DFT results

Task: estimate the BLYP result for Li2O in Fm-3m.
Answer: bulk modulus 78 GPa
Measurements on it find a bulk modulus of 75 GPa (antifluorite (alpha), powder XRD under pressure).